crystal  space group  system  theory  average volume per atom [Å3/atom]  observed
tetragonal CsRbGeBr4  I4mm, tetragonal  -1% (110) biaxial strain  r2SCAN+D3(BJ)-ATM  36.8  -
rhombohedral ordered Hg0.2Cd0.8S0.2Te0.8  R3m, rhombohedral  -  r2SCAN+SOC  33.1  -
Ta4ZrRh  P4/mmm  -  HSE06  18.0  -
CrB-type YGe  -  -0.8% (001) biaxial strain  PET-OMAD-S (machine-learned potential)  21.8  -
tetragonal HfNiSi2  P4/nmm, tetragonal  -  LDA  14.2  -
Cd2Zn2STe3  Pmm2  -  PET-OMAD-S (machine-learned potential)  28.5  -
rhombohedral Ti3Mo3Au2  R32, rhombohedral  -  r2SCAN+rVV10  15.9  -
tetragonal TiAu2  P4/nmm, tetragonal  -  LDA  16.3  TiAu2 (I4/mmm): volume = 16.74 Å³/atom (diffraction)
monoclinic ordered Sc2Te0.5Se2.5  C2, monoclinic  -  PBEsol  24.4  -
tetragonal W3Si2  P4/mbm, tetragonal  -  r2SCAN  14.3  -
cubic tungsten dioxide (WO2)  Fm-3m, cubic  under 5 GPa  LDA  9.3  WO2 (P21/c) at ambient pressure: volume = 11.09 Å³/atom (diffraction)
cubic Ba3InO  Pm-3m, cubic  -  LDA+U  30.5  -
rhombohedral GaAl2Ge  R3m, rhombohedral  -  r2SCAN+SOC  18.8  -
orthorhombic H5NF2  Imm2, orthorhombic  -  PBEsol+D3(BJ)  8.2  H5NF2 (Pmna): volume = 7.87 Å³/atom (diffraction)
monoclinic ordered GaSb0.5As0.5  Cm, monoclinic  -  r2SCAN  25.7  -
Ag2CdSiSSe3  Cm  +2% biaxial strain in the (001) plane  HSE06  25.3  -
cubic LuSeCl  F-43m, cubic  -  r2SCAN  24.6  -
hexagonal Mg3Rh2CuIn3  P-62m, hexagonal  -  HSE06  17.5  -
rhombohedral W2Si3C5  R3m, rhombohedral  -  PBEsol  11.2  -
BaZrN2O8  P-3m1  -  PBEsol  13.3  -
tetragonal AgLaSn  I4/mmm, tetragonal  -  PBEsol  26.0  -
orthorhombic ordered PbSe0.5S0.25Te0.25  Cmmm, orthorhombic  -  SevenNet-l3i5 (machine-learned potential)  30.6  -
trigonal barium disilicide  P-3m1, trigonal  under uniaxial strain of -1.2% in the [0001] direction  PET-OMat-S (machine-learned potential)  25.6  unstrained BaSi2 (P-3m1): volume = 25.20 Å³/atom (diffraction)
GeTe  Cmcm  -  r2SCAN+rVV10  30.8  GeTe (Fm-3m): volume = 27.27 Å³/atom (diffraction)
tetragonal Ti2RuZn  P4/mmm, tetragonal  under uniaxial strain of -2% in the [001] direction  r2SCAN  14.7  -
beta-cristobalite silica  I-42d, tetragonal  -0.8% (001) biaxial strain  MS2  15.1  unstrained SiO2 (P3221): volume = 12.56 Å³/atom (diffraction)
tetragonal BaGa3Cd  I4mm, tetragonal  -  PET-OMAD-S (machine-learned potential)  23.2  -
monoclinic Ti2MoSi2  C2/m, monoclinic  -  PBEsol  14.5  -
BP  P-6m2  -  LDA  10.0  BP (F-43m): volume = 11.68 Å³/atom (diffraction)
rock-salt zirconium nitride  Fm-3m, cubic  -  PET-OMAD-S (machine-learned potential)  11.8  volume = 11.99 Å³/atom (diffraction)
orthorhombic Nb3Al5  Pmmm, orthorhombic  -  MACE-MPA-0 (machine-learned potential)  16.4  -
monoclinic Sc6Ni2RuIr3  C2/m, monoclinic  -  HSE06  16.2  -